CdIn<sub>2</sub>Te<sub>4</sub> in I-42m, no. 121
functional: r2SCAN
calculated smallest direct gap: 1.022 eV
expt.: CdIn2Te4 (I-4): smallest direct gap 1.25 eV (293 K, unpolarized, optical absorption)

Pt2AgZn in Pmmm
functional: HSE06
density of states within about 0.2 eV of the Fermi level: 0.267 states/eV per atom
mean Fermi velocity: 10.31 10⁵ m/s

HfSeTe in P3m1, no. 156
functional: r2SCAN+D3(BJ)
volume: 28 Å³/atom

Mg<sub>2</sub>Ni in I4/mcm, no. 140
functional: SevenNet-l3i5 (machine-learned potential)
bulk modulus: 72 GPa

ThSiSe in I4/mmm, +1.5% shear strain between [110] and [001]
functional: PBEsol
density of states within about 0.2 eV of the Fermi level: 0.168 states/eV per atom
energy relative to the unstrained cell: 0.968 meV/atom
shear stress: 0.907 GPa

Hf<sub>2</sub>S in P6<sub>3</sub>/mmc, no. 194, ε<sub>biax</sub> = +2.4% in the (10-10) plane
functional: HSE12s+SOC
energy relative to the unstrained cell: 19.89 meV/atom
mean in-plane stress, positive in tension: 6.538 GPa

Ba2TlSbO6 in I4/m, at 8 GPa
functional: r2SCAN
volume: 14 Å³/atom

Ca<sub>2</sub>PdNiZn in Imm2, no. 44, ε<sub>biax</sub> = +1.5% in the (001) plane
functional: HSE12s
volume: 21 Å³/atom

TaB in Cmcm, no. 63, ε<sub>biax</sub> = +1.6% in the (001) plane
functional: MACE-MPA-0 (machine-learned potential)
volume: 12 Å³/atom
expt.: unstrained TaB (Cmcm): volume 11.21 Å³/atom (diffraction)

tetragonal perovskite BaPbO<sub>3</sub>, under biaxial strain of +2% in the (100) plane, other dimensions fixed
functional: PBE0
calculated smallest direct gap: 0.973 eV
energy relative to the unstrained cell: 10.60 meV/atom
mean in-plane stress, positive in tension: 5.119 GPa

Ti2GaN in P63/mmc
functional: PBEsol
volume: 13 Å³/atom

LaYPdZn in F-43m, no. 216
functional: HSE06
elastic constant C44: 15.45 GPa
Poisson's ratio (Hill average): 0.368
longitudinal speed of sound in a polycrystal: 3.672 km/s
transverse speed of sound in a polycrystal: 1.677 km/s
elastic Debye temperature: 194.5 K